When NiAl (Pm-3m) at ambient pressure is measured, the volume is 11.96 Å³/atom (diffraction). According to PBEsol, β-nickel monoaluminide (at 8 GPa) has a volume of 11.2 Å³ per atom.
At the PBEsol level, PbMoO2S (space group #123) shows a formation energy per atom of -1.18 eV atom⁻¹.
According to PBE, In3GaN4 (space group #6) (remark: doubtful: the gap is so narrow that the bands may be crossed or inverted) has a theoretical minimum direct band gap of 0.064 eV.
At the WC level, Hf3Zr2N5 (space group #166) shows a density of states within about 0.2 eV of the Fermi energy of 0.311 states/eV per atom.
According to r²SCAN+SOC, PtPdSi (space group P-62m) (-0.5% biaxial strain in the (0001) plane) has a volume of 14.4 Å³ per atom.
According to PBEsol, a 2D sheet of HfPtSSe3 (biaxial strain ε∥ = +1%) has a theoretical minimum direct band gap of 1.051 eV.
At the PBE+D3(BJ) level, SrAl4 (space group #139) (under uniaxial strain of +3% in the [001] direction) shows a strain energy per atom of 6.629 meV/atom and a uniaxial normal stress (compression negative) of 3.029 GPa.
At the SevenNet-0+D3(BJ) (machine-learned potential) level, RbLiS2 (space group P3m1) shows a lowest ω_opt(Γ) (< 0 if imaginary) of -100.1 cm^-1.
At the PET-OMat-S (machine-learned potential) level, a sheet of NiBr2 (+2% uniaxial strain in its plane, at right angles to a shortest lattice vector) shows a strain energy per atom of 2.150 meV/atom and a 2D uniaxial stress σ (positive in tension) of 0.861 N/m.
According to HSE06@PBE, Hf3SnO8 (space group #38) (+3.6% isotropic strain within the (001) plane) has a theoretical minimum direct band gap of 3.971 eV.
At the rSCAN level, NbMo3S3Se2Te3 (space group Pm) (remark: doubtful) shows a density of states within about 0.4 eV of the Fermi energy of 0.282 states/eV per atom.
According to revPBE, Mn3Pt (space group P63/mmc) (+4.5% uniaxial strain along [1-100], other dimensions held) (remark: doubtful: it includes the strain energy of another functional's geometry) has a strain energy per atom of -30.95 meV/atom.